{"compound": "Al", "space_group": "Cmcm", "method": "HSE06", "average volume per atom [Å^3/atom]": 17.5, "measured": "Al (Fm-3m): volume 16.60 Å³/atom (diffraction)"}
{"compound": "SSeSn", "space_group": "I4₁md", "method": "r²SCAN", "average volume per atom [Å^3/atom]": 25.4}
{"compound": "ordered In₀.₆Al₀.₄P₀.₂Sb₀.₈", "space_group": "R3m", "system": "(0001) in-plane biaxial strain of +2%", "method": "PET-OMat-S (machine-learned potential)", "average volume per atom [Å^3/atom]": 32.7}
{"compound": "ordered W₂.₅Mo₀.₅Al", "space_group": "P4̄m2", "method": "EAM (force field)", "average volume per atom [Å^3/atom]": 16.7}
{"compound": "SbSc₄Te₄", "space_group": "C2/m", "method": "LDA", "average volume per atom [Å^3/atom]": 25.7}
{"compound": "Hg₃Se₂Te", "space_group": "Imm2", "method": "r²SCAN", "average volume per atom [Å^3/atom]": 31.5}
{"compound": "ScPdAg", "space_group": "Fmm2", "method": "SevenNet-l3i5 (machine-learned potential)", "average volume per atom [Å^3/atom]": 18.2}
{"compound": "ordered GaP₀.₆Sb₀.₄", "space_group": "R3m", "method": "GGA-PBEsol", "average volume per atom [Å^3/atom]": 23.3}
{"compound": "Au₆CuPdSc₄", "space_group": "I4mm", "method": "r²SCAN", "average volume per atom [Å^3/atom]": 17.7}
{"compound": "CdPt5P", "space_group": "P4/mmm", "method": "TM", "average volume per atom [Å^3/atom]": 15.5}
{"compound": "ordered Sr₂SeBr₀.₅Cl₁.₅", "space_group": "Cm", "method": "optB88-vdW", "average volume per atom [Å^3/atom]": 30.7}
{"compound": "LT-GePtTi", "system": "uniaxial strain ε = -1% along [111]", "method": "rMS-RPBEl", "average volume per atom [Å^3/atom]": 17.5}
{"compound": "CoSi₂WZr", "space_group": "F222", "method": "r²SCAN", "average volume per atom [Å^3/atom]": 15.2}
{"compound": "CSi₇", "space_group": "Pmm2", "system": "uniaxial strain ε = -0.8% along [100]", "method": "LAK", "average volume per atom [Å^3/atom]": 17.4}
{"compound": "CsInRuH6", "space_group": "P312", "method": "GGA-PBEsol", "average volume per atom [Å^3/atom]": 14.2}
{"compound": "RbScTeSe", "space_group": "P1", "method": "r²SCAN", "average volume per atom [Å^3/atom]": 31.0}
{"compound": "C₂N₂TaTi₃", "space_group": "I4/mmm", "method": "rev-vdW-DF2", "average volume per atom [Å^3/atom]": 10.1}
{"compound": "AsBSi₂", "space_group": "I4̄2d", "system": "(001) in-plane biaxial strain of -0.75%", "method": "MACE-MPA-0 (machine-learned potential)", "average volume per atom [Å^3/atom]": 16.0}
{"compound": "Ga₂HfMg", "space_group": "P4/mmm", "method": "r²SCAN", "average volume per atom [Å^3/atom]": 17.4}
{"compound": "Co₂GaGe", "space_group": "Fm3̄m", "system": "(001) in-plane biaxial strain of +4.5%", "method": "rev-vdW-DF2", "average volume per atom [Å^3/atom]": 12.5}
{"compound": "La₄Se₃Sn", "space_group": "I4/mmm", "system": "uniaxial strain ε = +0.8% along [100]", "method": "HSE06", "average volume per atom [Å^3/atom]": 30.3}
{"compound": "ordered AgInSe₀.₅S₁.₅", "space_group": "C2", "system": "(001) in-plane biaxial strain of +1%", "method": "LDA", "average volume per atom [Å^3/atom]": 24.2}
{"compound": "ordered Mg₀.₂Zn₀.₈S₀.₂Te₀.₈", "space_group": "I4̄", "method": "AM05", "average volume per atom [Å^3/atom]": 27.8}
{"compound": "Fe2In3", "space_group": "P-3m1", "method": "PET-OMat-S (machine-learned potential)", "average volume per atom [Å^3/atom]": 19.4}